DFT results

chalcopyrite zinc germanium diarsenide
functional: r2SCAN
formation energy per atom: -0.23 eV atom⁻¹
observed: formation enthalpy -73.2 kJ/mol

KHBr2 (I4/mcm), +4.5% shear strain between [001] and [100]
functional: HSE06
nearest-neighbor distance averaged over all atoms: 2.129 Å
minimum first-shell distance around K: 3.424 Å
longest K bond length in the first coordination shell: 3.550 Å

antiferroelectric potassium cyanide
functional: MACE-MPA-0 (machine-learned potential)
remark: doubtful: it relaxed to a cell whose proportions differ from the given one's by over 8%
volume: 23.0 Å^3/atom

cubic MoFe4Au (F-43m)
functional: r2SCAN+SOC
remark: doubtful
max. abs. orbital moment on a single atom: 0.026 μB

MnFe4Co2Pd (I4/mmm)
functional: PBEsol
magnetization M: 2.16 μ_B/atom

tetragonal CoCu4Al2 (I4mm)
functional: EAM (force field)
softest optical mode frequency at q = 0 (negative if unstable): 72.73 cm^-1

rhombohedral Sb3Se4 (R-3m), uniaxially strained by -3.6% along [11-20]
functional: r2SCAN+D3(BJ)
density of states N(E) averaged over approximately E_F ± 0.2 eV: 0.254 states/eV per atom
E_strained − E_unstrained: -5.283 meV/atom
uniaxial stress (+ tensile, − compressive): 0.996 GPa

Ni3Cu3Ga2 (Pmmm), +1.5% biaxial strain in the (010) plane
functional: r2SCAN
density of states N(E) averaged over approximately E_F ± 0.2 eV: 0.311 states/eV per atom
E_strained − E_unstrained: 3.059 meV/atom
mean in-plane normal stress in the tension-positive convention: 2.903 GPa

pyrite-type SiN2, (001)-plane biaxial strain: +2.4%, cell clamped out of plane
functional: mBJ
remark: doubtful
directional harmonic mean hole mass ⟨1/m_h*⟩⁻¹: 0.733 m_0

triclinic C10H7Sb3 (P-1)
functional: r2SCAN+D3(BJ)
computed E_g (direct): 0.803 eV

O3-type sodium cobalt oxide, under uniaxial strain of +1% in the [1-100] direction, other dimensions fixed
functional: PBEsol
remark: without LO-TO splitting
maximum zone-center phonon frequency (no LO-TO splitting): 571 cm^-1
observed: unstrained NaCoO2 (alpha, three-layer hexagonal cell, R-3m): highest zone-centre phonon 586.4 cm⁻¹ (powder, 300 K, Raman)

orthorhombic Sn2Si4C3Ge3 (Pmm2), (010) biaxial strain, ε = -2%
functional: AM05
density of states N(E) averaged over approximately E_F ± 0.4 eV: 0.073 states/eV per atom

NbZr2TiN2 (Amm2), on the lattice of HfZr2TiN2
functional: PBEsol
density of states N(E) averaged over approximately E_F ± 0.2 eV: 0.463 states/eV per atom

wurtzite magnesium telluride, uniaxially strained by -1.5% along [11-20]
functional: PBEsol
volume: 33.3 Å^3/atom
observed: unstrained MgTe (P63mc): volume 32.42 Å³/atom (diffraction)

orthorhombic Nb2WRe5 (Imm2)
functional: r2SCAN
formation energy per atom: -0.03 eV atom⁻¹

monoclinic FeCo2Pt3 (Cm)
functional: PBEsol+DMFT
maximum PM-phase persistent d-shell moment: 2.442 μB
largest equal-time local magnetic moment of any d shell: 2.734 μB